Q: What does MS2 give for ordered CdSe$_{0.5}$Te$_{0.5}$ (#160)?
A: The mean atomic volume is 31.3 Å3/atom.

Q: What does PBEsol give for ordered In$_{0.2}$Al$_{0.8}$Sb (#160)?
A: The mean atomic volume is 30.3 Å3/atom.

Task: estimate the PBEsol result for Si3C (R3m).
Answer: mean atomic volume 14.2 Å3/atom

Q: What does EAM (force field) give for B2 NiAl (Pm-3m) (at 8 GPa)?
A: The mean atomic volume is 10.9 Å3/atom.
In experiments on NiAl (Pm-3m) at ambient pressure, the volume is 11.96 Å³/atom (diffraction).